DFT results

compound, symmetry, functional, result, expt.
SrSnO2, Pmmn, HSE06, calculated E_g (direct) 1.89 eV, -
Ni5Ag3ZnIn9Sn2, P3m1, r²SCAN, ρ_calc 8.62 g/cm^3; decomposition energy (negative if stable) 63 meV/atom; cohesive energy (E_coh) 3.18 eV per atom; N(E_F) 0.25 per eV per atom, -
Ni2MnIn, Fm-3m, r²SCAN, maximum atomic magnetic moment μ_max 3.87 μ_B; magnetic polarization J 1.05 T; magnitude of the spin polarization at the Fermi level 61 %; magnetic energy difference ΔE = E_other − E_FM (lowest-energy other order) 34 meV per magnetic atom, "ordered moment = 3.7 μB (for Mn, 15 K, XMCD), saturation moment per atom = 1.1 μB"
CdF2·2H2O, I-4m2, r²SCAN+rVV10, volume per atom 9.1 Å^3/atom, -